First-principles data

Experimentally, PtGe (Pnma) has a = 5.719, b = 3.697, c = 6.084 Å (diffraction, on the paper's own axes). When MnP-type platinum monogermanide [Pnma, #62] is calculated with DFT (PBEsol), the lattice constant a is 5.734 Å, the lattice constant b is 3.711 Å and the lattice constant c is 6.079 Å.

When Er3Al5O12 [Ia-3d] is calculated with optB88-vdW, the formation energy is -3.61 eV per atom.